1. Mg2Ti3O8 (P63mc): DFT-PBEsol lattice constant a 5.903 Å, lattice constant c 9.355 Å
2. Co2PtNi2 (R3m, No. 160): DFT-PBE (remark: doubtful: it includes the strain energy of another functional's geometry) formation energy 0.0 eV per atom
3. zinc-blende AlAs (F-43m), neutral Al interstitial, 32-atom cell: DFT-PBE largest shift of a host atom 0.152 Å
4. PbCaTa2O6 (I-42m, No. 121), N_O defect (2-fold site), 8.33% N substitution: optB88-vdW density of states within about 0.4 eV of the Fermi level 0.301 states/eV per atom
5. Au (gold) (Im-3m, No. 229): PET-OMAD-S (machine-learned potential) volume 17 Å³ per atom; vs expt.: Au (Fm-3m): volume 16.96 Å³/atom (diffraction)
6. Na3BaSr2P3 (Amm2, No. 38): MACE-MPA-0 (machine-learned potential) volume 27 Å³ per atom
7. Be2Al3GaO8 (Pm, No. 6), Va_O^{0} defect (site 6 of 8), 42-atom host supercell: DFT-HSE06 calculated widest gap near the Fermi level 4.495 eV, calculated gap between filled and empty levels 4.495 eV
8. ordered Al1.5In4.5S7 (Pm, No. 6): DFT-r2SCAN density of states within about 0.4 eV of the Fermi level 0.155 states/eV per atom
9. FeCoNi (P3m1, No. 156), Zn_Fe defect, site fraction 1/9: DFT-PBEsol lattice constant a 2.467 Å, lattice constant c 6.094 Å, mean distance from the doped site to its 12 nearest neighbours 2.493 Å, change in volume per atom 0.441 %
10. MgPbSn2O6 (R3, No. 146), N_O defect (3-fold site), site fraction 1/18: DFT-PBEsol (remark: doubtful: it includes the strain energy of another functional's geometry) substitution energy 4.1 eV
11. NaLi2Bi3S6 (C2/m): DFT-PBE shear modulus (Hill average) 22.33 GPa, Young's modulus (Hill average) 56.62 GPa, highest zone-centre vibration of the computed cell 252.3 cm⁻¹, Poisson's ratio (Hill average) 0.268, longitudinal speed of sound in a polycrystal 3.675 km/s, transverse speed of sound in a polycrystal 2.070 km/s
12. In4Ga2P3As3 (Cm, No. 8): DFT-PBEsol calculated band gap 0.2 eV